Simulation summary

| Compound | Space group | Case | Method | Remark | Calculated electronic band gap [eV] | measured |
|---|---|---|---|---|---|---|
| ZrSiO4 | I41/amd | on the r2SCAN structure | G0W0@r2SCAN | - | 7.3 | band gap = 7.1 eV (estimate from synchrotron-excited luminescence spectra) |
| Bi4 Ge1 Te7 | P-3m1, trigonal | using the r2SCAN-rVV10 relaxed structure | DFT-HSE06 | - | 0.9 | band gap = 0.22 eV (0 K) |
| pyrite-type osmium diselenide | - | - | DFT-HSE06 | - | 0.8 | - |
| rock-salt SrO | Fm-3m | on the r2SCAN structure | DFT-HSE06 | - | 4.8 | band gap = 5.7 eV |
| CuMnO2 | C2/m | - | RPBE | - | 0.8 | - |
| Ba3 Er2 P4 S16 | Pbcn, orthorhombic | using the r²SCAN-relaxed structure | an optimally tuned hybrid | 4f levels left out | 4.2 | - |
| indium vanadate-III | - | using the r²SCAN-relaxed structure | an optimally tuned hybrid with spin-orbit coupling | - | 5.3 | - |
| Na2SO3 | P-3 | - | r2SCANh | - | 6.3 | - |